- Sr2Mn2ZnPb3 [I4mm]: SevenNet-0 (machine-learned potential) elastic constant C44 12.20 GPa
- ordered Sn0.5Ge0.5Se, freestanding sheet, under an in-plane biaxial strain of +1%: revTPSS (remark: doubtful) conduction band minimum below the vacuum level 3.62 eV
- AsINiPt [P3m1], under 4 GPa: DFT (PBE) relative change in volume ΔV/V_0 -4.785 %
- KLiMn3O6 [C2], under 12 GPa: HSEsol net spin moment 0.27 μB/atom
- vacancy-ordered double perovskite K2PtBr6 [Fm-3m], at 2 GPa: r2SCAN meta-GGA lattice constant a 10.06 Å, density 4.910 g/cc, ⟨d_NN⟩ 2.710 Å; vs experiment: K2PtBr6 (Fm-3m) at ambient pressure: density = 4.66 g/cm³; K2PtBr6 (K2PtCl6 type (J1_1), Fm-3m) at ambient pressure: a = 10.38 Å
- CHfNTi [P4/mmm], -1.6% (100) biaxial strain: r2SCAN meta-GGA N(E) within ~0.2 eV of E_F 0.283 states/eV per atom, average band velocity magnitude at E_F 6.941 10⁵ m/s, strain energy 11.36 meV atom⁻¹, direction-averaged in-plane stress σ_ip (positive for tension) -10.48 GPa
- C2SiTi [P-4m2]: PBE0 theoretical E_g 2.33 eV
- Ni3Cu3Sn2 [R-3m]: DFT (PBEsol) (remark: doubtful: it includes the strain energy of another functional's geometry) heat of formation -0.08 eV per atom
- AlN3ScY [Imm2]: DFT (PBE) heat of formation -1.47 eV per atom
- B2 MnNi [Pm-3m]: LAK cell volume per atom 13.2 A^3/atom; vs experiment: volume = 13.23 Å³/atom (diffraction)
- EuGa2S2Se2 [Pm], +1.5% (001) biaxial strain: DFT (PBE) cell volume per atom 25.9 A^3/atom
- ordered Sc0.5In0.5N [R-3m]: WC K_0 190 GPa
- CdMgPbS5Sn2 [I4mm]: PET-OMAD-S (machine-learned potential) lowest optical-branch frequency at the BZ center (negative for an imaginary mode) -32.70 cm⁻¹
- BiLi6P [P-6m2], +1.5% (0001) biaxial strain: GW (G₀W₀@PBE) theoretical direct gap E_g,dir 1.758 eV
- Mg3ZnTe4 [Cmmm]: r2SCAN meta-GGA largest Te–ligand distance in the first coordination shell 3.150 Å
- cubic MoO3Pb: DFT (PBEsol) lowest optical-branch frequency at the BZ center (negative for an imaginary mode) 45.97 cm⁻¹
- GaLi2 [Cmcm]: SCAN theoretical E_g 0.00 eV
- TiTaO4 [P-421m]: DFT (PBEsol) cell volume per atom 11.2 A^3/atom
- LaLiO6Sn2 [I-42m]: SevenNet-0 (machine-learned potential) lowest optical-branch frequency at the BZ center (negative for an imaginary mode) -179.3 cm⁻¹
- Au4O4V [I-4], lattice parameters set to Ag4VO4 values: DFT (PBEsol) N(E) within ~0.2 eV of E_F 0.401 states/eV per atom
- CHf2N4Zr3 [R-3m]: rSCAN theoretical E_g 0.00 eV
- Cs2N2SZn3 [P6/mmm]: MACE-MPA-0+D3(BJ) (machine-learned potential) heat of formation -0.09 eV per atom
- AsIn3PSb [Imm2]: r2SCAN meta-GGA cell volume per atom 29.6 A^3/atom
- CN2VW2 [P3m1]: DFT (PBEsol) heat of formation -0.60 eV per atom
- Ba3Hf2O9Pb [P4/mmm]: MACE-MPA-0 (machine-learned potential) cell volume per atom 15.4 A^3/atom
- BiNbO6Sr2 [Amm2]: r2SCAN meta-GGA direction-averaged hole mass m_h (harmonic mean) 1.528 m_e
- Al4Li2NiPt [R-3m]: PET-OMat-S (machine-learned potential) lowest optical-branch frequency at the BZ center (negative for an imaginary mode) 99.37 cm⁻¹
- CoFe2Pd [Pmmm]: EAM (force field) (remark: without LO-TO splitting) maximum zone-center phonon frequency (no LO-TO splitting) 269 cm⁻¹
- ordered Sn0.1Si0.4Ge0.5 [I-4], +2% uniaxial strain parallel to [100]: r2SCAN meta-GGA theoretical direct gap E_g,dir 1.399 eV
- ordered Si0.5Ge0.5 [P63/mmc], +2.4% uniaxial strain parallel to [11-20]: LAK theoretical E_g 0.84 eV; vs experiment: Si0.5Ge0.5 (alloy, amorphous): optical gap = 1.45 eV (film, hydrogenated a-Si,Ge:H, about 50 at.% Ge, glow discharge, Tauc plot)
- TaSi3C4 [P3m1]: vdW-DF2 N(E) within ~0.2 eV of E_F 0.309 states/eV per atom
- Ge7Si5 [C2]: GFN1-xTB (tight binding) cell volume per atom 21.4 A^3/atom